[r²SCAN] KPtFeF₅ (Imma): net magnetic moment μ = 0.00 μB/atom
[GGA-PBEsol] Ti₂CrN₃ (C2/m): net magnetic moment μ = 0.21 μB/atom
[GGA-PBE] cubic CoPb₂TeO₆, biaxially strained by +3% in the (001) plane, cell otherwise fixed (remark: not the ground state): net magnetic moment μ = 0.30 μB/atom
[r²SCAN] KCoGe₂O₆ (C2/c): net magnetic moment μ = 0.00 μB/atom
[TPSS] Pt₃Fe (Cmmm): net magnetic moment μ = 1.02 μB/atom; vs observed: Fe0.25Pt0.75 (alloy, Fm-3m): saturation moment per atom = 0.94 μB (4.2 K, magnetization)
[HSEsol] Tl₂OsBr₆ (Fm3̄m): net magnetic moment μ = 0.22 μB/atom
[GGA-PBE] RbFeTe2 (C2/c): net magnetic moment μ = 0.00 μB/atom
[GGA-PBEsol] MnZnTe₂ (P4̄m2), biaxially strained by +1.5% in the (001) plane: net magnetic moment μ = 0.00 μB/atom
[GGA-PBE] BaSrCoNiO₅ (Pmmm), biaxially strained by -4.5% in the (100) plane, cell otherwise fixed: net magnetic moment μ = 0.41 μB/atom
[BLYP] V₂Ir₃Cu₃ (P4̄m2): net magnetic moment μ = 0.21 μB/atom
[vdW-DF-C09] CdCoO₂ (Pmmm): net magnetic moment μ = 0.00 μB/atom
[rev-vdW-DF2] CuCl2 (Pnnm), -3% biaxial strain in the (010) plane, other dimensions held: net magnetic moment μ = 0.29 μB/atom